tetragonal V2Ni2GeSi (P4mm) by hybrid DFT (HSE06) => calculated E_gap 0.0 eV
VPd3Au2 (Cmmm) by hybrid DFT (HSE06) (remark: not the ground state) => calculated E_gap 0.0 eV
cubic K2LiAlH6 by hybrid DFT (HSE06) => calculated E_gap 3.5 eV
Y2AlGaO4S2 (I4mm) by RS-DDH => calculated E_gap 4.3 eV
tetragonal GaNbO4 (I-4m2), constrained to the AlNbO4 lattice by DFT (r2SCAN) => calculated E_gap 2.2 eV
hexagonal Pt3Ag (P-6m2) by HISS => calculated E_gap 0.0 eV
monoclinic MoW3O12 (Pm), +1.6% equibiaxial strain in (001) by SCAN => calculated E_gap 1.2 eV
Hf2TaWS4Se4 (C2/m) by HSE06+D3(BJ) => calculated E_gap 0.0 eV
W2Co3Al (Cmmm) by TM => calculated E_gap 0.0 eV
orthorhombic Ag2ZnSiS2Se2 (Fmm2) by DD-RSH-CAM+SOC => calculated E_gap 1.9 eV
LaOs2Si2 (I4/mmm) by WC => calculated E_gap 0.0 eV
orthorhombic Ge2N2O (Imm2), -0.8% equibiaxial strain in (001) by hybrid DFT (HSE06) => calculated E_gap 4.4 eV
tetragonal Fr2LuAgI5Br (I4mm) by OFR2 => calculated E_gap 2.4 eV
Au2ZnGeS3Te (Cm) by hybrid DFT (HSE06) => calculated E_gap 0.5 eV
CuPt (Pmma) by DFT (r2SCAN) => calculated E_gap 0.0 eV
orthorhombic LaTeCl (Pnma) by DFT-LDA => calculated E_gap 0.8 eV
tetragonal Ba2Pd (I4/mmm), constrained to the Sr2Pd lattice by DFT (PBEsol) => calculated E_gap 0.0 eV
MgCdTe2 (I-42d) by r2SCAN+D3(BJ)-ATM => calculated E_gap 2.2 eV
CdSbSe3 (R-3) by HSE06+D3(BJ) => calculated E_gap 1.2 eV
rhombohedral CsK2Ag3Sb2 (R-3m) by DFT (PBEsol) => calculated E_gap 1.0 eV
tetragonal ScInN2 (P-4m2), +1.5% uniaxial strain parallel to [001] by TASK => calculated E_gap 2.1 eV
tetragonal Cu2MnSiSe4 (I-42m), -0.8% equibiaxial strain in (001) by M06-SX => calculated E_gap 2.1 eV
tetragonal V5RuGe2 (P-4m2) by hybrid DFT (HSE06) => calculated E_gap 0.0 eV
tetragonal LiAgAl2Se4 (I-42m), strained +1.8% in shear between [110] and [001] by mTASK => calculated E_gap 3.6 eV
MgLuNS (P4/mmm), on the lattice of MgScNS by r2SCANh => calculated E_gap 1.5 eV
Ni2Cd3 (P-3m1) by MS-B86bl => calculated E_gap 0.0 eV
tetragonal Hg4SSeTe2 (I-42m), +1.2% uniaxial strain parallel to [110] by SCAN => calculated E_gap 0.0 eV
trigonal SrSnF6 (P312) by hybrid DFT (HSE06) => calculated E_gap 8.0 eV
rhombohedral LaGaO3 (R-3c), pressure: 10 GPa by hybrid DFT (HSE06) => calculated E_gap 6.1 eV [lab value: LaGaO3 (Pnma) at ambient pressure: band gap 4.4 eV]
monoclinic CdMg3ZnS2Te3 (Cm), -1.6% equibiaxial strain in (001) by hybrid DFT (HSE06) => calculated E_gap 2.1 eV
tetragonal TiPtNiZn (I-4m2), -1.5% uniaxial strain parallel to [100] by DFT (PBEsol) => calculated E_gap 0.0 eV
tetragonal CaMgSn (P4/nmm) by hybrid DFT (HSE06) => calculated E_gap 0.2 eV